According to r²SCAN, Al₂F₈Hf (C2/m) (using the HfGa₂F₈ cell parameters) has a bulk modulus of 45 GPa. At the r²SCAN level, Al₄Co₃Pt (P4/mmm) (-0.75% uniaxial strain parallel to [110]) shows a ⟨ε_⊥⟩ of 0.218 %. According to GGA-PBEsol, Co₄Pd₃ (C2/m) (NM calculation) has a D(E) averaged from about 0.2 eV below to about 0.2 eV above E_F of 2.696 states/eV per atom. At the HSE level, Sc2V2O7 (C2/m) (spins alternating (110) planes) shows a net magnetization of 0.0 μB per atom. According to PET-OMAD-S (machine-learned potential), CScTeY (P6₃mc) has a mean atomic volume of 20 Å3/atom. According to r²SCAN, AlB2-type B₂Ta (P6/mmm) (+3.6% uniaxial strain parallel to [112̄0]) has a ⟨ε_⊥⟩ of -0.900 %. At the GGA-PBEsol level, NaPbCoH6 (F-43m) shows a mean atomic volume of 10 Å3/atom. According to GGA-PBEsol, C54 Ge₂Ti (Fddd) (+3% uniaxial deformation along [010], cell otherwise fixed) has a D(E) averaged from about 0.2 eV below to about 0.2 eV above E_F of 0.373 states/eV per atom, a strain energy of 9.418 meV atom⁻¹ and a uniaxial normal stress (compression negative) of 6.701 GPa. At the PET-OMAD-S (machine-learned potential) level, BeCd6Te7 (R3) shows an E_f of -0.4 eV atom⁻¹. At the GGA-PBEsol level, CdO₆Sc₂Sn (R3) (-0.5% uniaxial strain parallel to [0001]) shows a theoretical E_gap of 2.6 eV. According to r²SCAN, SiGe7 (P-4m2) has a mass per unit volume of 4.965 g/cm3, an average nearest-neighbor distance of 2.437 angstrom, a lattice parameter a of 3.989 angstrom, a cell length c of 11.28 angstrom and an avg. NN distance at the Si site (4 neighbors) of 2.416 angstrom. According to GGA-PBEsol, Ag₂CdSnTe₄ (I4̄2m) has a mean atomic volume of 33 Å3/atom. At the GAM level, NaIn2I3 (Immm) shows a bulk modulus of 13 GPa. At the rMS-RPBEl level, Cd₂S₃TeZn₂ (Cm) shows a theoretical E_gap of 1.2 eV. At the HSE level, KCoF3 (P4/mmm) shows a largest local spin magnetic moment μ_spin of 2.775 μB. In experiments on it, the ordered moment is 3.33 μB (powder, for Co, neutron diffraction). At the PET-OMat-S (machine-learned potential) level, Fe7Ni2 (P-3m1) (+2.4% biaxial strain in the (0001) plane) shows a strain energy of 13.74 meV atom⁻¹ and a mean biaxial stress (tension positive) of 7.726 GPa. According to SG4, CaF₆LiLu (P3) (+1.6% uniaxial deformation along [11̄00], cell otherwise fixed) (remark: doubtful: the differences between the cells may be largely numerical noise or rounding) has a CBM effective mass of 0.55 mₑ. According to HSE, F₆MoSr (C2/m) has a largest local spin magnetic moment μ_spin of 1.733 μB. At the SevenNet-l3i5 (machine-learned potential) level, LiRuSe₃ (R3̄) shows a mean atomic volume of 20 Å3/atom. According to r²SCAN, Ni₂Pd₃PtSi₃ (Amm2) (+0.75% isotropic strain within the (001) plane) has a longest Pd bond length in the first coordination shell of 2.907 angstrom and a (001) out-of-plane strain of -0.912 %. According to r²SCAN, Al₃As₂GaP₂ (C2) has a mean atomic volume of 22 Å3/atom. At the optPBE-vdW level, Co2PdPtNi8 (C2/m) shows a D(E) averaged from about 0.4 eV below to about 0.4 eV above E_F of 1.386 states/eV per atom, a spin polarization around the Fermi energy of -64.92 % and a largest local spin magnetic moment μ_spin of 1.737 μB. At the GGA-PBEsol level, BFe₆Si₂ (P6̄2m) (-1.5% isotropic strain within the (0001) plane) shows a D(E) averaged from about 0.2 eV below to about 0.2 eV above E_F of 0.603 states/eV per atom, a spin polarization around the Fermi energy of -32.16 %, a largest local spin magnetic moment μ_spin of 2.189 μB, a strain energy of 5.041 meV atom⁻¹ and a mean biaxial stress (tension positive) of -4.961 GPa. According to PET-MAD-S 1.6 (machine-learned potential), CuP₂Ta₆ (P6̄2m) has an E_f of -0.4 eV atom⁻¹. According to r²SCAN, Sc3Ru2Ga (P4/mmm) has a D(E) averaged from about 0.2 eV below to about 0.2 eV above E_F of 0.465 states/eV per atom. At the LDA level, Cr₂FeGaN (P4/mmm) shows a theoretical E_gap of 0.0 eV. At the HSE level, CdMgSe₆Zn₄ (P3m1) (-1.5% uniaxial strain parallel to [11̄00]) shows a theoretical smallest direct gap of 1.939 eV, a direction-averaged hole mass m_h (harmonic mean) of 0.466 mₑ, a strain energy of 1.245 meV atom⁻¹ and a uniaxial normal stress (compression negative) of -0.983 GPa. According to HSE, As₂Na₂Th (P3̄m1) has an E_f of -1.0 eV atom⁻¹. At the HSE level, Ca2TiSnPN3 (Pm) (+2.4% biaxial strain in the (001) plane, other dimensions held) shows a theoretical E_gap of 0.8 eV. At the HSE level, As₄CdCuGe₂ (I4̄) (+2.4% isotropic strain within the (001) plane) (remark: doubtful: the average over energy may be far from the value at the Fermi level itself, and can even change the other way) shows a D(E) averaged from about 0.2 eV below to about 0.2 eV above E_F of 0.419 states/eV per atom. At the LDA level, C₁₆H₁₆N₂O₄ (P1̄) (remark: doubtful: it includes the strain energy of another functional's geometry) shows an E_f of -0.3 eV atom⁻¹. According to GGA-PBEsol, L21 AlCo₂Fe (+2.4% isotropic strain within the (110) plane) has a mass per unit volume of 7.255 g/cm3, an average nearest-neighbor distance of 2.429 angstrom, a minimum distance from Al to its nearest neighbors of 2.434 angstrom, a longest Al bond length in the first coordination shell of 2.490 angstrom and a (110) out-of-plane strain of -1.493 %.